| Crystal | Symmetry | Case | Theory | Result | measured |
|---|---|---|---|---|---|
| VSSe | - | two-dimensional (2D) nanosheet, two layers, parallel, Se over S | PBE+D3(BJ) | cell length a 3.223 Å; ⟨d_NN⟩ 2.386 Å; separation of the outermost nuclei along the surface normal 9.512 Å; centre-to-centre interlayer spacing 6.448 Å | - |
| ordered In0.5Ga0.25Al0.25As | Pmm2 | - | DFT-PBE | cell length a 4.211 Å; b lattice parameter 8.422 Å; c-axis length 5.970 Å; density ρ 4.910 g cm⁻³; ⟨d_NN⟩ 2.545 Å; As–neighbour distance averaged over the 4 closest atoms 2.583 Å | - |
| eta-AuSn4 | Ccce | - | DFT-PBE | cell length a 6.611 Å; b lattice parameter 11.97 Å; c-axis length 6.661 Å; density ρ 8.464 g cm⁻³; ⟨d_NN⟩ 2.914 Å; Sn–neighbour distance averaged over the 4 closest atoms 3.012 Å | a = 6.516 Å (298 K, Bond X-ray diffractometry, on the paper's own axes); AuSn4 (Aea2): density = 8.931 g/cm³ (297.8 K, specific gravity of alloy at this composition) |
| Pd2GeSi | Pmn21 | - | DFT-PBE | cell length a 3.462 Å; b lattice parameter 5.823 Å; c-axis length 6.274 Å; density ρ 8.232 g cm⁻³; ⟨d_NN⟩ 2.496 Å; Pd–neighbour distance averaged over the 6 closest atoms 2.568 Å | - |
| indium sesquitelluride | - | two-dimensional (2D) nanosheet, two layers, parallel, Te over In | PBE+D3(BJ) | cell length a 4.221 Å; ⟨d_NN⟩ 2.927 Å; separation of the outermost nuclei along the surface normal 16.70 Å; centre-to-centre interlayer spacing 9.732 Å | - |
| InBiPBr | - | two-dimensional (2D) nanosheet, two layers, turned 180°, Bi over P | PBE+D3(BJ) | cell length a 3.988 Å; ⟨d_NN⟩ 2.836 Å; separation of the outermost nuclei along the surface normal 13.08 Å; centre-to-centre interlayer spacing 8.001 Å | - |
| ordered InP0.5As0.5 | P-4m2 | - | DFT-PBEsol | cell length a 4.231 Å; c-axis length 5.979 Å; density ρ 5.206 g cm⁻³; ⟨d_NN⟩ 2.576 Å; As–neighbour distance averaged over the 4 closest atoms 2.619 Å | - |
| B2S2Te | - | two-dimensional (2D) nanosheet, two layers, parallel, S over S | PBE+D3(BJ) | cell length a 3.097 Å; ⟨d_NN⟩ 2.044 Å; separation of the outermost nuclei along the surface normal 16.50 Å; centre-to-centre interlayer spacing 10.01 Å | - |